DFT results

SrLaMg4 (F-43m) was studied in DFT (r2SCAN), where its wavelength (dip in reflectance) equals 440 nm and its reflectance (dip in reflectance) equals 43 %.
KLiTiN2 (C2/m) was studied in DFT (r2SCAN), where its hole mass (along b) equals 0.56 m_e and its hole mass (at 5° from c) equals 7.2 m_e.
La6CO2N3 (C2/m, #12) was studied in DFT (r2SCAN), where its plasma frequency equals 3.02 eV, its rms Fermi velocity equals 5.98 ×10⁵ m/s, its resistivity times mean free path equals 32.9 ×10⁻¹⁶ Ω m², its lowest plasma frequency equals 2.83 eV, its highest plasma frequency equals 3.29 eV and its resistivity times mean free path along best axis equals 28.3 ×10⁻¹⁶ Ω m².
Within DFT (r2SCAN), MnPaReO6 (P-31c) is found to have a mean spins with what they induce (Mn) of 4.73 μB and a mean spins with what they induce (Re) of 1.73 μB.
Within r²SCAN+rVV10, C8N4S3 (P2_1/c, #14) is found to have an electrons per atom (filled shells, C 2p) of 2.4, a band centre from the valence band top (filled shells, C 2p) of -5.61 eV, an electrons per atom (filled shells, N 2p) of 3.4, a band centre from the valence band top (filled shells, N 2p) of -3.79 eV, an electrons per atom (filled shells, S 3p) of 3.6 and a band centre from the valence band top (filled shells, S 3p) of -3.89 eV.
Experiment gives EuHgSnS4 (Ama2) a band gap of 2.14 eV (UV-vis-NIR diffuse reflectance). Within hybrid DFT (HSE06), europium mercury tin sulfide (EuHgSnS4) (Ama2, #40) is found to have a theoretical least direct gap of 1.59 eV.
Within DFT (r2SCAN), scandium titanium manganese silicide (Sc2TiMnSi2) (P-4m2, #115) is found to have an electrons per atom (filled shells, Sc 3d) of 1.9, a band centre from the Fermi level (filled shells, Sc 3d) of -1.80 eV, an electrons per atom (filled shells, Ti 3d) of 3.0, a band centre from the Fermi level (filled shells, Ti 3d) of -1.80 eV, an electrons per atom (filled shells, Mn 3d) of 5.7 and a band centre from the Fermi level (filled shells, Mn 3d) of -2.53 eV.
Within r²SCAN+U, lithium plutonium tin chloride (LiPuSnCl6) (P-31c, #163) is found to have a volume of 27 Å³ per atom.